Simulation summary

DFT (LDA) predicts that LiO3Ta (C2/c) (remark: doubtful: it includes the strain energy of another functional's geometry) has a formation energy of -2.97 eV/atom. In experiments on LiO3Ta (rhombohedral, R3c), the formation enthalpy is -1416 kJ/mol (powder, 298 K, oxide melt solution calorimetry with thermochemical cycle).
RPBE predicts that a sheet of CrCl3 has a largest single-site spin moment (m_max) of 3.042 Bohr magnetons.
TPSS predicts that GeMgO6Sn2 (R3) (remark: doubtful) has a conduction-band effective mass of 0.79 m_0.
DFT-r2SCAN gives S7SeSn3W (P3m1) a density of states N(E) averaged over approximately E_F ± 0.4 eV of 0.170 states/eV per atom.
PBE0@PBE gives LaYAl2O6 (P4/mmm) (+1.6% uniaxial strain along [001], other dimensions held) a calculated direct gap E_g,dir of 5.582 eV.
SCAN gives N4TaTi2W (P3m1) (+3% (0001) biaxial strain, out-of-plane dimension fixed) a calculated band-gap energy of 0.00 eV.
optB88-vdW predicts that ordered Zr0.5Ti0.5SSe (P3m1) has a volume of 22.8 Å^3/atom.
SCAN gives CdS2Sn (P4mm) (remark: doubtful: it includes the strain energy of another functional's geometry) a formation energy of -0.33 eV/atom.
DFT-PBEsol predicts that GaInO6Zn3 (R3m) (at p = 6 GPa) has a conduction-band effective mass of 0.19 m_0. When GaInO6Zn3 (R-3m) at ambient pressure is measured, the electron mass is 0.2 m_e (Seebeck coefficient against carrier density).
PET-MAD-S 1.6 (machine-learned potential) gives Cd8SSe3Te4 (C2/m) a formation energy of -0.52 eV/atom.
DFT-PBEsol predicts that Nd2NiO4 (Fmmm) (at p = 5 GPa) has a longest Nd–neighbour distance in the first coordination sphere of 2.680 Å and a ΔV/V of -2.757 %.
DFT-r2SCAN predicts that ordered HfGe0.5Si0.5Te (P-4m2) (remark: doubtful: it relaxed to a cell whose proportions differ from the given one's by over 8%) has a density of states N(E) averaged over approximately E_F ± 0.2 eV of 0.220 states/eV per atom.
DFT-PBEsol predicts that an isolated sheet of Te2W (-1.5% uniaxial strain along the shortest lattice vector) has an EA of 3.50 eV.
PET-OMAD-S (machine-learned potential) gives InS4SbTl2 (P-42m) a volume of 26.9 Å^3/atom.
DFT-PBE gives CSi6Sn (R3m) (+1% (0001) biaxial strain) a strain-induced change in total energy of 2.387 meV/atom and a mean in-plane stress σ_∥ (positive = tensile) of 2.022 GPa.
SevenNet-0 (machine-learned potential) gives bct Si (I4/mmm) a volume of 21.3 Å^3/atom. As measured, Si (Fd-3m) has a volume of 20.02 Å³/atom (diffraction).
HSE06@PBE predicts that BaO6PbSn2 (P4/mmm) has a calculated band-gap energy of 2.36 eV.
DFT-PBE gives Ba2InO6V (P4/mmm) (remark: doubtful: it includes the strain energy of another functional's geometry) a formation energy of -2.31 eV/atom.
DFT-PBEsol predicts that CSi5 (P3m1) has a density of states N(E) averaged over approximately E_F ± 0.2 eV of 0.140 states/eV per atom, a G_VRH of 56.96 GPa, a Young's modulus (Voigt–Reuss–Hill average) of 144.1 GPa, an elastic stiffness constant C11 of 157.5 GPa, an elastic stiffness constant C12 of 53.61 GPa and an elastic stiffness constant C13 of 65.48 GPa.
PBEsol+U predicts that spinel CdCr2S4 (Fd-3m) (spins alternating (001) planes) has a largest single-site spin moment (m_max) of 3.131 Bohr magnetons. Measurements on CdCr2S4 (normal cubic spinel, Fd-3m) find an ordered moment of 3 μB (single crystal, for Cr, 2 K, SQUID magnetometry).
DFT-PBE gives NiPV (F-43m) a volume of 13.5 Å^3/atom.
MACE-MPA-0 (machine-learned potential) predicts that N6Nb5 (P6_3/mcm) (+1.5% (0001) biaxial strain) has a volume of 11.5 Å^3/atom. In experiments on unstrained N6Nb5 (P63/mcm), the volume is 11.02 Å³/atom (diffraction).
PBE+rVV10L predicts that PAsO4 (Pnma) (-2.4% biaxial strain in the (001) plane) has a calculated band-gap energy of 4.60 eV.
vdW-DF gives PbCdSeTe (R3m) a formation energy of -0.49 eV/atom.
PET-OMat-S (machine-learned potential) gives Nb4Se8V (P6_3/mmc) (at p = 8 GPa) a volume of 19.1 Å^3/atom.
PET-MAD-S 1.6 (machine-learned potential) predicts that CsSbI4 (Cmmm) has a formation energy of -0.94 eV/atom.
SCAN predicts that ordered BaZr0.5Ti0.5O3 (Fm-3m) (remark: doubtful) has a hole eff. mass (directional harmonic avg.) of 1.239 m_0.
DFT-PBE gives L12 Ga3Sc (Pm-3m) a volume of 17.5 Å^3/atom. In the lab, it shows a volume of 17.17 Å³/atom (diffraction).
DFT-PBE gives Sr4Sn3 (I-43d) a formation energy of -0.46 eV/atom.
PET-OMat-S (machine-learned potential) predicts that AuFeP (P-62m) has a volume of 15.2 Å^3/atom.
DFT (LDA) predicts that rutile O2Sn (-0.75% (110) biaxial strain) has a hole eff. mass (directional harmonic avg.) of 1.365 m_0, a strain-induced change in total energy of 2.293 meV/atom and a mean in-plane stress σ_∥ (positive = tensile) of -4.106 GPa.
DFT-PBE gives C2TiV (R-3m) (-3% (11-20) biaxial strain) (remark: doubtful) a strain-induced change in total energy of 34.87 meV/atom.